- In2PtLi (Fm-3m): PBEsol ΔEf -0.53 eV per atom
- Mo3ReS5Se3 (Pm): PBE (remark: doubtful: it includes the strain energy of another functional's geometry) ΔEf -0.67 eV per atom
- Li2Na2OS (R3m): MACE-MPA-0 (machine-learned potential) ΔEf -1.23 eV per atom
- Al2BiLuO6 (P4/mmm): PBEsol ΔEf -2.68 eV per atom
- ordered Mg1.5Zn1.5P2 (P-43m): revPBE (remark: doubtful: it includes the strain energy of another functional's geometry) ΔEf -0.28 eV per atom
- GaCuAsCl (R3m): PBE+D3(BJ) ΔEf -0.10 eV per atom
- SnFe2Mn (P4/mmm): PBEsol ΔEf 0.09 eV per atom
- Bh CoPt (P-6m2): SevenNet-l3i5 (machine-learned potential) ΔEf -0.04 eV per atom [expt.: CoPt (P4/mmm): formation enthalpy = -25 kJ/mol (thermochemical compilation)]
- wurtzite ZnO (P63mc): vdW-DF-C09 ΔEf -1.65 eV per atom [expt.: formation enthalpy = -350.5 kJ/mol (hexagonal, 298 K)]
- Ni6GeSi5 (Pmm2): SevenNet-l3i5 (machine-learned potential) (remark: doubtful: it relaxed to a cell whose proportions differ from the given one's by over 8%) ΔEf -0.41 eV per atom
- NbPb2ScO6 (Pmm2): LDA ΔEf -2.70 eV per atom
- Al2GaYO6 (Cm): PBEsol ΔEf -2.86 eV per atom
- AlMo3C2 MAX phase: BLYP (remark: doubtful: it includes the strain energy of another functional's geometry) ΔEf -0.06 eV per atom
- Zr2HfSiO8 (Amm2): PBEsol ΔEf -3.14 eV per atom
- MnP-type IrSi: r2SCAN (remark: doubtful: it includes the strain energy of another functional's geometry) ΔEf -0.73 eV per atom [expt.: formation enthalpy = -127.6 kJ/mol (powder, high-temperature mixing calorimetry)]
- AlIn3Ga2N6 (Amm2): PET-MAD-S 1.6 (machine-learned potential) ΔEf -0.16 eV per atom
- PbSi3C3Sn (P3m1): WC (remark: doubtful: it includes the strain energy of another functional's geometry) ΔEf 0.41 eV per atom
- NbCa3CAs2 (P-6m2): PBEsol ΔEf -0.40 eV per atom
- NiPtTa2Si2 (P21/m): PBE (remark: doubtful: it includes the strain energy of another functional's geometry) ΔEf -0.69 eV per atom
- ordered PbZr0.5Ti0.5O3 (P4mm): r2SCAN ΔEf -2.66 eV per atom
- rocksalt LaTe: PBEsol ΔEf -1.60 eV per atom [expt.: formation enthalpy = -279.2 kJ/mol, or -1.447 eV/atom (298 K, Knudsen effusion mass spectrometry)]
- Nb2TaHfN4 (C2/m): PBE ΔEf -1.18 eV per atom
- ReMo2TiS8 (P3m1): PBEsol (remark: doubtful: it includes the strain energy of another functional's geometry) ΔEf -0.91 eV per atom
- ordered Mg0.25Zn0.75S (Pmm2): LAK ΔEf -1.26 eV per atom
- ordered Hg0.5Zn0.5S (P63mc): PBEsol ΔEf -0.45 eV per atom
- ordered Ga0.25Al0.75As (R3m): LDA ΔEf -0.43 eV per atom
- LaK3Br6 (Fm-3m): r2SCAN ΔEf -2.12 eV per atom
- ordered Hf0.25Zr0.75N (R-3m): AM05 (remark: doubtful: it includes the strain energy of another functional's geometry) ΔEf -2.06 eV per atom
- ScB2N3 (Cm): LDA ΔEf -1.36 eV per atom
- Fe6K2O7 (Pnnm): PBE+U ΔEf -1.48 eV per atom
- monazite-type BiPO4 (P21/c): PBE+D3(BJ) (remark: doubtful: it includes the strain energy of another functional's geometry) ΔEf -2.02 eV per atom [expt.: formation enthalpy = -1173 kJ/mol (monoclinic)]
- ordered V5Ge1.5Si1.5 (P-62m): PBE (remark: doubtful: it includes the strain energy of another functional's geometry) ΔEf -0.41 eV per atom